| Compound | Case | Functional | Mean atomic volume [A^3/atom] | experiment |
|---|---|---|---|---|
| rocksalt CdSe | +2.4% strain applied along the [111] axis | PW91 | 23.7 | unstrained CdSe (P63mc): volume 28.05 Å³/atom (diffraction) |